HSE06@PBE gives NaSbSeTe (space group R3m) a calculated VBM–CBM gap of 1.35 eV.
revPBE predicts that a 2D form of NiSBr has a WF of 5.32 eV.
r2SCAN predicts that RhRu2 (space group P-3m1) has a calculated VBM–CBM gap of 0.00 eV.
PET-OMat-S (machine-learned potential) gives VPtSi (space group F-43m) (using the VCoSi cell parameters) a Hill-averaged shear modulus GH of 34.09 GPa, a polycrystalline Young's modulus (Hill) of 99.53 GPa, a single-crystal elastic constant C11 of 437.1 GPa, a single-crystal elastic constant C12 of 401.7 GPa and a single-crystal elastic constant C44 of 52.81 GPa.
LCBOP (force field) gives a 2D form of C (carbon) (uniaxial strain εyy = +4%, y in-plane and ⊥ shortest lattice vector) a lowest Γ-point phonon frequency excluding acoustic modes (imaginary reported as negative) of 829.6 1/cm.
LDA predicts that LiNiAl2 (space group Fm-3m) (at p = 4 GPa) has a volume of 11.6 Å³ per atom.
Experiment gives NaSn2 (C2/m) a volume of 28.91 Å³/atom (150 K, diffraction). PBE+D3(BJ) gives NaSn2 (space group Fmmm) a volume of 26.6 Å³ per atom.
PBE gives PbSi2C3 (space group Imm2) a lowest Γ-point phonon frequency excluding acoustic modes (imaginary reported as negative) of 153.6 1/cm.